Simulation summary

With r2SCAN, we obtain for Sr2Co2GaC [Immm] a volume of 20.0 Å³/atom.
Calculations on EuAu5Ga [I-4m2] with r2SCAN yield a volume of 19.5 Å³/atom.
Calculations on La<sub>2</sub>IrO<sub>6</sub> (lanthanum iridium oxide) [No. 14] with r2SCAN yield a volume of 14.7 Å³/atom.
Calculations on C16H12N8PdPtS4 [C2/m] with r2SCAN+rVV10 yield a volume of 13.6 Å³/atom. In the lab, it shows a volume of 14.33 Å³/atom (298 K, diffraction).
With r2SCAN+U, we obtain for MnSO4 [Pnma] a volume of 12.4 Å³/atom. As measured, MnSO4 (Cmcm) has a volume of 12.09 Å³/atom (diffraction).
Calculations on NdSb (neodymium antimonide) [No. 123] with r2SCAN+rVV10 yield a volume of 28.6 Å³/atom. Measurements on NdSb (Fm-3m) find a volume of 31.70 Å³/atom (diffraction).
With r2SCAN, we obtain for intermetallic Ca<sub>2</sub>ZnGa<sub>2</sub> [No. 12] a volume of 22.9 Å³/atom.
Calculations on Ni<sub>5</sub>Si (nickel silicide) [No. 12] with r2SCAN yield a volume of 10.4 Å³/atom.
Calculations on Pd5PtCu2 [Pbam] with r2SCAN yield a volume of 14.2 Å³/atom.
Calculations on Ba2Pt3O8 [R-3m] with r2SCAN yield a volume of 15.6 Å³/atom.
Calculations on intermetallic Ba<sub>4</sub>AlSn<sub>3</sub> [No. 25] with r2SCAN yield a volume of 39.6 Å³/atom.
Calculations on Ca8MgAg2 [Immm] with r2SCAN yield a volume of 35.7 Å³/atom.
Calculations on Mn<sub>6</sub>AlGe (manganese aluminum germanide) [No. 123] with r2SCAN yield a volume of 13.6 Å³/atom.
Calculations on SrSb<sub>3</sub> (strontium antimonide) [No. 12] with r2SCAN+rVV10 yield a volume of 32.2 Å³/atom.
With r2SCAN+U, we obtain for Li<sub>4</sub>Mn<sub>3</sub>SnO<sub>8</sub> (lithium manganese tin oxide) [No. 12] a volume of 9.8 Å³/atom.
With r2SCAN+U, we obtain for Cr3B7O13Cl [F-43c] a volume of 9.3 Å³/atom. Measurements on it find a volume of 9.30 Å³/atom (diffraction).
Calculations on intermetallic Ca<sub>8</sub>Rh<sub>3</sub>Pt<sub>2</sub> [No. 65] with r2SCAN yield a volume of 25.2 Å³/atom.
Calculations on Ca2MgPd3Al4 [P-4m2] with r2SCAN yield a volume of 19.6 Å³/atom.
Calculations on intermetallic Pd<sub>8</sub>CuIn<sub>2</sub> [No. 12] with r2SCAN yield a volume of 15.5 Å³/atom.
Calculations on SbAs [R-3m] with r2SCAN+rVV10 yield a volume of 26.1 Å³/atom.
Calculations on KSrVO<sub>4</sub> (potassium strontium vanadium oxide) [No. 62] with r2SCAN yield a volume of 15.4 Å³/atom. Experimentally, it has a volume of 15.30 Å³/atom (diffraction).
With r2SCAN, we obtain for Zr4PdZn3 [P4/mmm] a volume of 18.4 Å³/atom.
With r2SCAN+rVV10, we obtain for CsNCl [No. 14] a volume of 38.4 Å³/atom.
Calculations on Cs<sub>4</sub>UNp<sub>3</sub>Se<sub>8</sub> (cesium uranium neptunium selenide) [No. 166] with r2SCAN+rVV10 yield a volume of 33.9 Å³/atom.
With r2SCAN, we obtain for ScFeGa2 [Cmcm] a volume of 16.0 Å³/atom.
With r2SCAN, we obtain for CsCrSe<sub>2</sub>O<sub>8</sub> [No. 147] a volume of 16.3 Å³/atom.
Calculations on La3NiSi3 [Imm2] with r2SCAN yield a volume of 23.6 Å³/atom.
With r2SCAN, we obtain for intermetallic LaFe<sub>4</sub>Zn<sub>8</sub> [No. 139] a volume of 15.2 Å³/atom.
With r2SCAN, we obtain for intermetallic Mg<sub>2</sub>HfZn<sub>3</sub> [No. 123] a volume of 17.3 Å³/atom.
Calculations on RbPbVBr6 [C2] with r2SCAN+U+rVV10 yield a volume of 36.1 Å³/atom.
With r2SCAN, we obtain for Li<sub>3</sub>CuTe<sub>2</sub> (lithium copper telluride) [No. 72] a volume of 20.8 Å³/atom.
With r2SCAN, we obtain for Na<sub>2</sub>LiUSe<sub>4</sub> (sodium lithium uranium selenide) [No. 69] a volume of 24.2 Å³/atom.